AlB2-type ZrB2 (space group P6/mmm) (+4.5% shear strain between [11-20] and [1-100]) was studied in HSE12+SOC (remark: without LO-TO splitting), where its highest Γ-point phonon frequency equals 873 cm⁻¹. Within PET-OMat-S (machine-learned potential), Mg$_2$Zn$_2$S$_3$Te (space group Cmmm, #65) is found to have a frequency of the lowest Γ-point optical mode (negative values denote imaginary frequencies) of -113.1 cm⁻¹. Within vdW-DF-cx, Nb$_3$Mo (space group Cmcm, #63) is found to have a density of states within about 0.2 eV of the Fermi energy of 1.026 states/eV per atom. Ti4CN2O (space group P2/m) was studied in TM, where its density of states within about 0.2 eV of the Fermi energy equals 0.375 states/eV per atom. Within LDA, CrB-type NbB (+1.6% biaxial strain in the (001) plane, other dimensions held) is found to have a density of states within about 0.2 eV of the Fermi energy of 0.257 states/eV per atom and a ⟨v$_F$⟩ of 5.665 10⁵ m/s. Within r2SCAN+D3(BJ), In5GaSe3S3 (space group P3m1) (+0.75% biaxial strain in the (0001) plane) is found to have a calculated bandgap energy of 0.84 eV. YIn$_3$O$_6$ (space group R3, #146) was studied in HSE06, where its calculated bandgap energy equals 3.52 eV. Au$_2$B (space group P6$_3$/mmc, #194) was studied in r2SCAN, where its e-ph resistivity at 300 K (I ∥ ab) equals 18.45 micro-ohm cm, its c-axis ρ$_e$-ph at 300 K equals 12.45 micro-ohm cm, its λ$_{ep}$ equals 0.610 and its average distance an electron travels between collisions at 300 K equals 6.637 nm. Experiment gives unstrained AgF2 (Pbca) a volume of 13.80 Å³/atom (diffraction). Within r2SCAN, AgF$_2$ (space group P2$_1$/c, #14) (+1% biaxial strain in the (001) plane) is found to have a volume of 14.6 Å3/atom. ZrVSb (space group I4/mmm, #139) was studied in HSE12s, where its density of states within about 0.2 eV of the Fermi energy equals 0.419 states/eV per atom. LaIr2P2 (space group I4/mmm) (at 6 GPa) was studied in PBEsol, where its density of states within about 0.2 eV of the Fermi energy equals 0.547 states/eV per atom. ZnSnBi$_2$ (space group I-42d, #122) was studied in HSE06, where its frequency of the lowest Γ-point optical mode (negative values denote imaginary frequencies) equals 31.20 cm⁻¹. In the lab, unstrained Nb2O5 (B, C2/c) shows a refractive index of 2.64 (at 632.8 nm). R-Nb$_2$O$_5$ (space group C2/m, #12) (+2% uniaxial strain along [010]) was studied in PBEsol, where its frequency of the lowest Γ-point optical mode (negative values denote imaginary frequencies) equals 120.9 cm⁻¹, its mean high-frequency relative permittivity equals 5.278 and its static refractive index n(0) averaged over directions equals 2.297. Within HSE06, Ca$_3$MgCu$_2$ (space group P4/mmm, #123) (+0.5% biaxial strain in the (100) plane) is found to have a volume of 26.5 Å3/atom. Within GAM, Be$_2$CuScTe$_4$ (space group I-42m, #121) (remark: doubtful: it includes the strain energy of another functional's geometry) is found to have a formation energy of -0.03 eV per atom. Sn$_2$Te$_2$S (space group C2/m, #12) was studied in rVV10, where its density of states within about 0.4 eV of the Fermi energy equals 0.519 states/eV per atom and its ω$_{max}$(Γ) of the simulation cell equals 164.9 cm⁻¹. MgScB4 (space group Pmmm) (1 + 1 superlattice) was studied in PBEsol, where its incompressibility equals 176 GPa. In$_3$Al$_2$NAs$_4$ (space group R3m, #160) was studied in PET-MAD-S 1.6 (machine-learned potential), where its frequency of the lowest Γ-point optical mode (negative values denote imaginary frequencies) equals 34.12 cm⁻¹. Within MGGAC, AgAl2O3Br (space group Cm) is found to have a conduction-band effective mass of 0.38 mₑ. Within GW (G0W0@r2SCAN), Sc3In3GaN7 (space group R3m) is found to have a calculated bandgap energy of 1.99 eV. Cu$_2$CdGeS$_2$Se$_2$ (space group Fmm2, #42) (-3.6% biaxial strain in the (001) plane) was studied in PBEsol, where its volume equals 20.4 Å3/atom. Within HSE06, K2FeGeTe4 (space group I-42m) (+0.5% uniaxial strain along [001]) is found to have a volume of 33.4 Å3/atom. Within HSE06, RbIn$_4$I$_5$ (space group I4/m, #87) is found to have a calculated bandgap energy of 2.34 eV. Within PBE0, LiTiPtTl (space group F-43m, #216) is found to have a calculated bandgap energy of 1.82 eV.